{"compound": "Cd₅ZnS₄Se₂", "space_group": "Pmm2", "method": "DFT-r2SCAN", "lattice parameter a [Å]": 4.137, "lattice parameter b [Å]": 12.52, "unit cell dimension c [Å]": 5.892}
{"compound": "ordered Mg₀.₅Hg₀.₅Se", "space_group": "Pmn2₁", "system": "Cl_{Se} center (next to 1 Hg and 3 Mg), 1 in 16", "method": "DFT-r2SCAN", "lattice parameter a [Å]": 4.324, "lattice parameter b [Å]": 8.581, "unit cell dimension c [Å]": 6.094, "avg. dopant–NN distance (4 neighbors) [Å]": 2.838, "change in average atomic volume [%]": 1.552}
{"compound": "Pd2Au3CuSn6", "space_group": "C2/m", "method": "DFT-r2SCAN", "lattice parameter a [Å]": 21.98, "lattice parameter b [Å]": 4.175, "unit cell dimension c [Å]": 5.523, "volumetric mass density [g cm⁻³]": 10.35, "average nearest-neighbor distance ⟨d_NN⟩ [Å]": 2.742, "conventional unit cell angle β [degrees]": 90.06}
{"compound": "SrYBS4", "space_group": "P21/m", "system": "Ge substituting for B, 1 in 4", "method": "DFT-r2SCAN", "lattice parameter a [Å]": 6.311, "lattice parameter b [Å]": 6.365, "unit cell dimension c [Å]": 7.967, "avg. dopant–NN distance (4 neighbors) [Å]": 2.269, "change in average atomic volume [%]": 3.670}
{"compound": "V₃Ni₄Si₄", "space_group": "Immm", "method": "DFT-PBEsol", "lattice parameter a [Å]": 3.604, "lattice parameter b [Å]": 6.248, "unit cell dimension c [Å]": 11.74}
{"compound": "GaAl₂As₃", "space_group": "P3m1", "method": "DFT-r2SCAN", "lattice parameter a [Å]": 4.013, "unit cell dimension c [Å]": 9.825, "volumetric mass density [g cm⁻³]": 4.223, "average nearest-neighbor distance ⟨d_NN⟩ [Å]": 2.455, "smallest interatomic separation [Å]": 2.454}
{"compound": "ordered Zr₀.₂Ti₀.₈", "space_group": "C2/m", "system": "W_{Ti} center, 1 in 24", "method": "DFT-r2SCAN", "lattice parameter a [Å]": 9.320, "lattice parameter b [Å]": 4.216, "unit cell dimension c [Å]": 6.583, "avg. dopant–NN distance (12 neighbors) [Å]": 2.947, "change in average atomic volume [%]": -0.476}
{"compound": "GaAl2PSb2", "space_group": "Cm", "method": "DFT-r2SCAN", "lattice parameter a [Å]": 7.257, "lattice parameter b [Å]": 12.58, "unit cell dimension c [Å]": 4.197}
{"compound": "kesterite copper zinc tin selenide", "space_group": "I4̄", "system": "Ir_{Sn} center, 20% Ir", "method": "DFT-r2SCAN", "lattice parameter a [Å]": 5.666, "unit cell dimension c [Å]": 11.34, "avg. dopant–NN distance (4 neighbors) [Å]": 2.393, "change in average atomic volume [%]": -1.556}
{"compound": "TiVO3", "space_group": "R32", "method": "DFT-r2SCAN", "remark": "not the ground state", "lattice parameter a [Å]": 5.043, "unit cell dimension c [Å]": 13.89}
{"compound": "Pt₇NiSi₈", "space_group": "Pm", "system": "Au_{Pt} center (site 7 of 7), 1 in 14", "method": "DFT-r2SCAN", "lattice parameter a [Å]": 5.569, "lattice parameter b [Å]": 3.588, "unit cell dimension c [Å]": 11.86, "avg. dopant–NN distance (10 neighbors) [Å]": 2.725, "change in average atomic volume [%]": 0.807}
{"compound": "K₂CuVSe₄", "space_group": "Fddd", "experiment": "a = 5.631, b = 13.264, c = 23.468 Å (293 K, X-ray diffraction, on the paper's own axes)", "method": "DFT-r2SCAN", "lattice parameter a [Å]": 5.609, "lattice parameter b [Å]": 13.40, "unit cell dimension c [Å]": 23.58, "volumetric mass density [g cm⁻³]": 3.810, "average nearest-neighbor distance ⟨d_NN⟩ [Å]": 2.583, "smallest interatomic separation [Å]": 2.295}